Task: estimate the SevenNet-0 (machine-learned potential) result for Ca2N2S in C2/c (2 GPa) (remark: doubtful).
Answer: mean atomic volume 17.1 Å³ per atom

Q: What does r2SCAN meta-GGA give for Ta5Nb4 in Fmmm?
A: The mean atomic volume is 18.0 Å³ per atom.

Q: What does r2SCAN meta-GGA give for Sr2ZnPBi in P2_1/m?
A: The mean atomic volume is 31.1 Å³ per atom.

Q: What does HSE06+D3 give for In3GaSe4 in R3m (-1% biaxial strain in the (0001) plane)?
A: The mean atomic volume is 28.8 Å³ per atom.

Q: What does MS-B86bl give for PtCo3Al4 in P4/mmm?
A: The mean atomic volume is 12.1 Å³ per atom.

Task: estimate the PET-OMat-S (machine-learned potential) result for V3Mo2 in R-3m.
Answer: mean atomic volume 14.3 Å³ per atom

Q: What does HSE06 hybrid DFT give for Cs2PtBi2 in Cmcm?
A: The mean atomic volume is 42.6 Å³ per atom.

Q: What does DFT (PBEsol) give for RaMnTeO6 in P312 (at 4 GPa)?
A: The mean atomic volume is 14.5 Å³ per atom.

Task: estimate the DFT (PBEsol) result for AlBPSb in Pm.
Answer: mean atomic volume 19.0 Å³ per atom

Q: What does r2SCAN meta-GGA give for hexagonal delafossite ScCuO2 (+1.5% axial strain in the [0001] direction)?
A: The mean atomic volume is 12.9 Å³ per atom.
Experimentally, unstrained ScCuO2 (P63/mmc) has a volume of 12.79 Å³/atom (300 K, diffraction).

Q: What does rVV10 give for SbS3 in Cmcm?
A: The mean atomic volume is 23.3 Å³ per atom.

Task: estimate the DFT (PBEsol) result for MoRuCo in P2_1/m.
Answer: mean atomic volume 12.9 Å³ per atom

Q: What does SevenNet-0 (machine-learned potential) give for Hf2PtGe in P2_1/m?
A: The mean atomic volume is 18.9 Å³ per atom.

Q: What does DFT (PBEsol) give for In4GaScP6 in Pmm2?
A: The mean atomic volume is 24.5 Å³ per atom.

Task: estimate the r2SCAN meta-GGA result for ordered Si1.5Ge0.5C3 in Cm (+2.4% axial strain in the [100] direction).
Answer: mean atomic volume 10.1 Å³ per atom

Q: What does DFT (PBEsol) give for TaPtSi in Pnma?
A: The mean atomic volume is 14.9 Å³ per atom.

Task: estimate the r2SCAN meta-GGA result for CoIrAgCu in Pmm2.
Answer: mean atomic volume 13.8 Å³ per atom

Task: estimate the vdW-DF-cx result for Fe3Ni in Cmmm.
Answer: mean atomic volume 11.1 Å³ per atom

Q: What does r2SCAN meta-GGA give for Hf3VCo4 in P4/mmm (+2% biaxial strain in the (001) plane) (remark: doubtful)?
A: The mean atomic volume is 15.3 Å³ per atom.

Task: estimate the PET-OMAD-S+D3(BJ) (machine-learned potential) result for hcp Ar in P6_3/mmc.
Answer: mean atomic volume 39.1 Å³ per atom

Task: estimate the OFR2 result for Fe5Si in C2/m (no spin).
Answer: mean atomic volume 10.1 Å³ per atom

Q: What does r2SCAN meta-GGA give for H4FeO2Br2 in C2/m (spin-parallel state)?
A: The mean atomic volume is 13.8 Å³ per atom.

Task: estimate the DFT-LDA result for MnPd5Si in P4/mmm.
Answer: mean atomic volume 14.2 Å³ per atom

Task: estimate the r2SCAN meta-GGA result for Pt2Cu3Ga2 in R3m.
Answer: mean atomic volume 13.8 Å³ per atom

Task: estimate the DFT (PBEsol) result for Sc2Cu6Ge in C2/m (-1.5% axial strain in the [100] direction).
Answer: mean atomic volume 14.1 Å³ per atom

Task: estimate the SevenNet-l3i5 (machine-learned potential) result for ErAgSi in P-62m.
Answer: mean atomic volume 19.8 Å³ per atom

Q: What does r²SCAN+SOC give for MgZr8 in P6/mmm?
A: The mean atomic volume is 22.7 Å³ per atom.

Task: estimate the DFT (PBEsol) result for shandite-type Ni3In2Se2 ((0001) biaxial strain, ε = -1%).
Answer: mean atomic volume 16.4 Å³ per atom

Q: What does PET-OMat-S (machine-learned potential) give for Sc3Zr3MnSb2 in P-62m (at 3 GPa)?
A: The mean atomic volume is 21.2 Å³ per atom.

Task: estimate the GFN1-xTB (tight binding) result for B3 AlAs ((001) biaxial strain, ε = -2%).
Answer: mean atomic volume 21.3 Å³ per atom
As measured, unstrained AlAs (F-43m) has a volume of 22.67 Å³/atom (diffraction).

Q: What does rMS-RPBEl give for VNi2Al in Fm-3m?
A: The mean atomic volume is 12.0 Å³ per atom.

Q: What does DFT-LDA give for Mg3In2O6 in R3m?
A: The mean atomic volume is 12.6 Å³ per atom.